Computed values

compound & space group & system & method & remark & result & expt. \\
\hline
ordered AlP0.75As0.25 & Amm2 & - & GW (G0W0@r2SCAN) & - & computed widest band gap in the vicinity of the Fermi level 2.189 eV; computed energy gap between occupied and unoccupied states 2.189 eV & - \\
magnesium germanium diphosphide & I-42d & Nb at the Ge position, on 1 of 8 sublattice sites & GW (G0W0@HSE06) & doubtful & computed widest band gap in the vicinity of the Fermi level 0.969 eV & undoped MgGeP2 (sphalerite, F-43m): band gap = 2.0 eV \\
barium orthovanadate & R-3m & Pt at the vanadium position, on 1 of 4 sublattice sites & r2SCAN & - & computed widest band gap in the vicinity of the Fermi level 0.811 eV; computed energy gap between occupied and unoccupied states 0.811 eV & undoped Ba3V2O8 (rhombohedral, R-3m): optical gap = 4.0 eV (fundamental absorption boundary, optical absorption) \\
Al2B3P4As & R3m & Si at the P position (next to 3 B), on 1 of 16 sublattice sites & HSE06 & - & computed widest band gap in the vicinity of the Fermi level 1.017 eV; computed energy gap between occupied and unoccupied states 0.000 eV & - \\
lanthanum arsenide LaAs5 & P21/m & P at the As position (5-fold site), on 1 of 30 sublattice sites & HSE06 & - & computed widest band gap in the vicinity of the Fermi level 0.214 eV; computed energy gap between occupied and unoccupied states 0.214 eV & - \\
cadmium mercury sulfide CdHg2S3 & Cm & neutral missing Hg atom, 30-atom simulation cell & HSE06 & - & computed widest band gap in the vicinity of the Fermi level 1.181 eV; computed energy gap between occupied and unoccupied states 0.000 eV & - \\
Ga3N2P & R3 & In at the Ga position (next to 3 N and 1 P), on 1 of 24 sublattice sites & GW (G0W0@HSE06) & - & computed widest band gap in the vicinity of the Fermi level 1.350 eV; computed energy gap between occupied and unoccupied states 1.350 eV & - \\
magnesium tin oxide Mg3Sn5O8 & Pm & - & PBEsol+D3(BJ) & - & computed widest band gap in the vicinity of the Fermi level 0.630 eV; computed energy gap between occupied and unoccupied states 0.630 eV & - \\
LiYPo2 & R-3m & neutral Y vacancy, 28-atom cell & LDA & doubtful: the moment doesn't fit the electron count, so bands are partly filled on this k-mesh & computed widest band gap in the vicinity of the Fermi level 0.782 eV; computed energy gap between occupied and unoccupied states 0.000 eV & - \\
LN-type zinc tin trioxide & - & Ge at the Sn position, on 1 of 8 sublattice sites & PBEsol+D3(BJ) & - & computed widest band gap in the vicinity of the Fermi level 1.300 eV; computed energy gap between occupied and unoccupied states 1.300 eV & undoped ZnSnO3 (R3c): band gap = 3.4 eV \\
magnesium telluride & F-43m & Au at the Mg position, on 1 of 27 sublattice sites & r2SCAN & - & computed widest band gap in the vicinity of the Fermi level 2.473 eV; computed energy gap between occupied and unoccupied states 0.000 eV & undoped MgTe (zincblende, F-43m): band gap = 3.4 eV (direct, low temperature) \\
barium copper fluoride Ba2CuF6 & Cmce & - & HSE06 & doubtful & computed widest band gap in the vicinity of the Fermi level 4.753 eV & - \\
lead cadmium telluride PbCd2Te3 & Cm & neutral interstitial O, 36-atom simulation cell & r2SCAN & - & computed widest band gap in the vicinity of the Fermi level 1.274 eV; computed energy gap between occupied and unoccupied states 1.274 eV & - \\
indium aluminum phosphide In2AlP3 & C222 & neutral P on the In site (site 2 of 3), 48-atom simulation cell & DD-r2SCANH & - & computed widest band gap in the vicinity of the Fermi level 1.121 eV; computed energy gap between occupied and unoccupied states 0.998 eV & - \\
La3NbO7 & C2221 & Sr substituting for La (6-fold site), 8.33% Sr & r2SCAN & - & computed widest band gap in the vicinity of the Fermi level 3.451 eV; computed energy gap between occupied and unoccupied states 0.000 eV & undoped La3NbO7 (phase not stated): band gap = 3.9 eV (powder) \\
NaAu3TiTe4 & P-43m & neutral Na-on-Au antisite, 36-atom cell & HISS & - & computed widest band gap in the vicinity of the Fermi level 1.712 eV; computed energy gap between occupied and unoccupied states 1.712 eV & - \\
magnesium beryllium selenide MgBeSe2 & Cm & neutral missing Mg atom (site 2 of 2), 48-atom simulation cell & HSE06 & - & computed widest band gap in the vicinity of the Fermi level 2.537 eV; computed energy gap between occupied and unoccupied states 0.686 eV; net spin magnetization integrated over the cell 2 μB; maximum site-projected spin moment 0.430 μB & - \\
ordered In0.5Ga0.375Al0.125N & Cmm2 & C at the N position (next to 3 Ga and 1 In), on 1 of 16 sublattice sites & HSE06 & - & computed widest band gap in the vicinity of the Fermi level 0.972 eV; computed energy gap between occupied and unoccupied states 0.000 eV & - \\
disilver carbonate & P21/m & - & SCAN+rVV10 & - & computed widest band gap in the vicinity of the Fermi level 0.732 eV; computed energy gap between occupied and unoccupied states 0.732 eV & band gap = 2.5 eV (monoclinic) \\
MgZn3Si2O8 & Imm2 & Au substituting for Mg, 1 in 4 & HSE06 & - & computed widest band gap in the vicinity of the Fermi level 2.427 eV; computed energy gap between occupied and unoccupied states 1.339 eV; net spin magnetization integrated over the cell 1 μB; maximum site-projected spin moment 0.425 μB & - \\
sodium gold zirconium telluride NaAu3ZrTe4 & P-43m & neutral Au on the Na site, 36-atom simulation cell & HSE06+SOC & - & computed widest band gap in the vicinity of the Fermi level 1.286 eV; computed energy gap between occupied and unoccupied states 1.286 eV & - \\
3R-copper(I) gallium oxide & - & Mo at the Ga position, Mo doping level: 25% & HSE06 & - & computed widest band gap in the vicinity of the Fermi level 1.843 eV; computed energy gap between occupied and unoccupied states 1.843 eV; net spin magnetization integrated over the cell 3 μB & undoped CuGaO2 (R-3m): band gap = 2.55 eV (powder, optical absorption) \\
Tl3AsS3 & R3m & under +1.6% of biaxial strain in the (0001) plane & PBE0@PBE & - & computed widest band gap in the vicinity of the Fermi level 1.979 eV; computed energy gap between occupied and unoccupied states 1.979 eV & - \\
rubidium lanthanum selenide RbLaSe2 & R-3m & Br at the Se position, Br doping level: 12.5% & HSE06 & - & computed widest band gap in the vicinity of the Fermi level 2.819 eV; computed energy gap between occupied and unoccupied states 0.000 eV & - \\
sodium cadmium tin oxide Na2CdSnO4 & P2/m & neutral missing O atom (next to 1 Cd, 3 Na and 2 Sn), 32-atom simulation cell & HSE06 & - & computed widest band gap in the vicinity of the Fermi level 1.989 eV; computed energy gap between occupied and unoccupied states 1.989 eV & - \\
ordered AgInS1.5Se0.5 & C2 & Te at the S position (site 1 of 2), on 1 of 12 sublattice sites & HSE06 & - & computed widest band gap in the vicinity of the Fermi level 1.293 eV; computed energy gap between occupied and unoccupied states 1.293 eV & - \\
Na10Pd5S9O & Cm & near configuration & PBEsol & - & computed widest band gap in the vicinity of the Fermi level 0.916 eV; computed energy gap between occupied and unoccupied states 0.916 eV & - \\
delafossite copper aluminum dioxide & R-3m & Bi at the Cu position, on 1 of 13 sublattice sites & r2SCAN+D3(BJ) & doubtful & computed widest band gap in the vicinity of the Fermi level 0.719 eV & - \\
thallium zirconium sulfide Tl4ZrS4 & C2/m & O at the S position (2-fold site), on 1 of 12 sublattice sites & LDA & - & computed widest band gap in the vicinity of the Fermi level 1.085 eV; computed energy gap between occupied and unoccupied states 1.085 eV & - \\
scandium indium aluminum nitride Sc3In2AlN6 & P-3m1 & - & PBE0-1/3 & - & computed widest band gap in the vicinity of the Fermi level 4.126 eV; computed energy gap between occupied and unoccupied states 4.126 eV & - \\
β-Sr2SiO4 & P21/c & - & MN12-SX & - & computed widest band gap in the vicinity of the Fermi level 6.258 eV; computed energy gap between occupied and unoccupied states 6.258 eV & - \\
Cd3Zn5S5Se3 & Cm & Br substituting for Se (next to 2 Cd and 2 Zn), 1 in 6 & r2SCAN+D3(BJ)-ATM & - & computed widest band gap in the vicinity of the Fermi level 1.532 eV; computed energy gap between occupied and unoccupied states 0.000 eV & - \\